Calculated properties

PtPdTa₈ [P1̄, #2] | PET-MAD-S 1.6 (machine-learned potential) | GH 66.77 GPa | Hill Young's modulus EH 177.6 GPa | highest zone-center phonon frequency of the computed cell 169.7 cm^-1 | E_mix (ref. Ta₄Pt and Ta₄Pd, both I4/m) -3.424 meV/atom | Poisson's ratio (Hill) 0.330 | longitudinal sound velocity vl (polycrystalline) 3.970 km s⁻¹
ReMo₂WSe₈ [Pm, #6], isolated sheet, 3 monolayers | r2SCAN+D3(BJ) | work function 3.92 eV
AgPt₂Mg₆ [P3̄m1, #164] | r2SCAN | DOS near EF (about ±0.2 eV) 0.338 states/eV per atom
Y₂I₃ [C2/m, #12], neutral V_I defect (site 3 of 3), periodic cell with 30 atoms | MS0 | net magnetic moment of the simulation cell (spin only) 1 μ_B | largest local magnetic moment (spin contribution) 0.183 μ_B
Zr2AgZn6 [P6/mmm], neutral Zr vacancy, 27-atom cell | PBEsol | DOS near EF (about ±0.4 eV) 0.512 states/eV per atom
hcp Co | PBEsol | spin polarisation near the Fermi level -42.21 % | largest local magnetic moment (spin contribution) 1.552 μ_B [experiment: ordered moment 1.71 μB (powder, for Co)]
Al₄Y₃Ge₂ [P31m, #157], Ga_Ge defect, 1/6 substitution | r2SCAN+SOC (remark: doubtful: it includes the strain energy of another functional's geometry) | substitutional energy 0.21 eV
Hf₃Ge₂ [P4/mbm, #127], Mg_Ge defect, 1/12 substitution | OFR2 | DOS near EF (about ±0.4 eV) 0.687 states/eV per atom
CaGe3, (101) film, about 13 Å thick | r2SCAN | DOS near EF (about ±0.2 eV) 0.379 states/eV per atom
RbSb₂ [C2/m, #12], (110)-oriented surface, thickness t = 8.0 Å | PBEsol | ionization potential (IP) 3.17 eV
Ga₆Cu₆Zr [C2/m, #12] | PBEsol | DOS near EF (about ±0.4 eV) 0.262 states/eV per atom
Al₇P₃As₄ [R3m, #160], neutral As_Al defect (site 1 of 7), periodic cell with 42 atoms | r2SCAN | calculated maximum gap around the Fermi energy 0.588 eV | calculated ε(lowest unoccupied) − ε(highest occupied) 0.425 eV
Sn₂NbHfS₈, neutral V_S defect (site 5 of 8) in a sheet, 36-site supercell, all Δμ = 0 relative to the elemental phases | r2SCAN | ΔEf 2.24 eV
Cr2WMoN4 [P-6m2], (11-20) surface, 5.6 Å film | PBEsol (remark: doubtful) | net spin moment 0.17 μ_B/atom
ordered Sc₀.₂₅Al₀.₇₅N [Amm2, #38] | HSE06 | calculated maximum gap around the Fermi energy 4.147 eV | calculated ε(lowest unoccupied) − ε(highest occupied) 4.147 eV
SnSi3 [P-4m2], neutral Si vacancy (next to 4 Si), 32-atom cell | r2SCAN | mean radial shift ⟨Δr⟩ of the defect's first neighbours (negative if inward) -0.292 Å | maximum change in position of a host atom 0.360 Å